Simulation summary

Compound	Space group	Case	Theory	Remark	Result	experiment
Pb1 Sn4	I4/m, no. 87	-	PBEsol+D3(BJ)	doubtful	density of electronic states g(E) within roughly 0.2 eV on either side of the Fermi level 0.457 states/eV per atom	-
Ag1 Ba4 Zn1	P4/mmm, no. 123	-	vdW-DF-cx	-	atomic volume 40.1 Å3/atom	-
Hf1 In1 Se2	R-3m, no. 166	-	DFT-r2SCAN	-	basal-plane resistivity scaling figure of merit (ρ0λ) 14.63 10⁻¹⁶ Ω m²; (ρλ)_c 99.09 10⁻¹⁶ Ω m²	-
La1 Nb1 O6 Sr2	R-3, no. 148	-	r2SCAN+D3(BJ)	-	static dielectric constant ε0 63.5	Sr(La0.5Nb0.5)O3 (alloy, P21/c): static permittivity = 37 (ceramic, microwave)
SeO2 (selenium dioxide)	P42/mbc, no. 135	+1.5% shear strain between [110] and [001]	TASK	-	calculated lowest direct bandgap 4.795 eV	-
Cd1 Hg1 S4 Sn1 Zn1	Pm, no. 6	-	DFT-r2SCAN	doubtful	harmonic average of the effective mass of holes over crystal directions 0.637 m₀	-
S1 Te5 Zn6	Cm, no. 8	+2% biaxial strain in the (001) plane, other dimensions held	PET-MAD-S 1.6+D3(BJ) (machine-learned potential)	-	strain energy Es 6.895 meV per atom; direction-averaged in-plane stress σip (positive for tension) 2.008 GPa	-
As1 Be1 Li1	P4/nmm, no. 129	-3% biaxial strain in the (100) plane	r2SCAN+D3(BJ)	-	atomic volume 13.4 Å3/atom	unstrained As1 Be1 Li1 (P4/nmm): volume = 14.57 Å³/atom (diffraction)
N1 P1 Ti2	P63/mmc, no. 194	-	DFT (LDA)	-	atomic volume 11.6 Å3/atom	-
Ba3ZnCdSb4	Cm	-	WC	doubtful: it includes the strain energy of another functional's geometry	mixing enthalpy with respect to C2/m Ba3Zn2Sb4 and C2/m Ba3Cd2Sb4 5.702 meV per atom	-
Ge1 Ir1 Ti1	P63/mmc, no. 194	-	DFT-PBEsol	-	atomic volume 14.6 Å3/atom	-
Ca2 I1 In1 O6	R3, no. 146	-	SevenNet-0 (machine-learned potential)	-	atomic volume 15.8 Å3/atom	-
Hf1 K2 O6 Te1	Fm-3m, no. 225	-1.2% uniaxial strain along [001]	r2SCAN+D3(BJ)	-	static dielectric constant ε0 15.1	-
Ca1 O8 S2 Sr1	R-3, no. 148	-	DFT-HSE06	-	calculated Eg 8.10 eV	-
Cl4 Mg1 Na1 Rb1	I4mm, no. 107	-	DFT-PBEsol	-	formation energy -1.88 eV/atom	-
Pb2SrS3	P-3m1	-	DFT-HSE06	-	calculated Eg 1.79 eV	-
8H-zinc sulfide	-	at 3 GPa	optB86b-vdW	-	calculated lowest direct bandgap 2.262 eV	ZnS (8H, P63mc) at ambient pressure: band gap = 3.83 eV
Al1 O2 V1	R-3m, no. 166	-	DFT (LDA)	-	density of electronic states g(E) within roughly 0.2 eV on either side of the Fermi level 0.523 states/eV per atom; average Fermi velocity 2.954 10⁵ m/s	-
NaNiO2 (sodium nickel oxide)	P21/c, no. 14	-	DFT-r2SCAN	-	minimum optical phonon frequency ω_min at the Γ point (imaginary modes negative) 151.9 1/cm	-
Ag1 Au1 Cu1 Nb1 Te4	P222, no. 16	-	TASK	-	calculated lowest direct bandgap 1.624 eV	-
CuBC4N4	P-43m	-4.5% uniaxial strain along [001]	optB88-vdW	-	strain energy Es 1.093 meV per atom; uniaxial stress (tension positive) -0.408 GPa	-
CdSe	Fm-3m	-	PET-OMAD-S (machine-learned potential)	-	atomic volume 22.3 Å3/atom	CdSe (P63mc): volume = 28.05 Å³/atom (diffraction)
C1 Cs1 P1	R3m, no. 160	-	PBEsol+D3(BJ)	-	average electron effective mass 1.21 m₀	-
As1 C2 Ga1 Ti4	P-6m2, no. 187	-	DFT (LDA)	doubtful: it includes the strain energy of another functional's geometry	formation energy -0.93 eV/atom	-
ordered Hf0.5Ti0.5O2	I-4m2, no. 119	-	MACE-MPA-0 (machine-learned potential)	-	atomic volume 13.0 Å3/atom	-
Hf1 O6 Sn2	R-3, no. 148	at 2 GPa	DD-r2SCANH	-	calculated Eg 5.27 eV	-
MgY2ScC	P4/mmm	-	DFT-r2SCAN	-	density of electronic states g(E) within roughly 0.2 eV on either side of the Fermi level 0.974 states/eV per atom	-
Al2 Co2 Ti1	I4/mmm, no. 139	at 4 GPa	PBEsol+SOC	-	density of electronic states g(E) within roughly 0.2 eV on either side of the Fermi level 0.858 states/eV per atom; largest atomic spin magnetic moment 1.250 μB; magnitude of the largest atomic orbital magnetic moment 0.043 μB	-
Si1 V5	Cmmm, no. 65	at 1.5 GPa	PET-OMAD-S (machine-learned potential)	-	atomic volume 12.6 Å3/atom	-
AlAsO4	Cmmm	-	DFT-HSE06	-	calculated Eg 3.53 eV	-
CV2	P-3m1	+2.4% uniaxial strain along [11-20], other dimensions held	DFT-HSE06	-	calculated Eg 0.00 eV	unstrained VC0.5 (alloy, orthorhombic, Pbcn): band gap = 0 eV (a metal, no gap)
Ca1 Co1 O6 Pt1	P312, no. 149	on the lattice of CaIrPtO6	DFT-r2SCAN	-	density of electronic states g(E) within roughly 0.2 eV on either side of the Fermi level 0.474 states/eV per atom; spin polarization near the Fermi level -96.76 %	-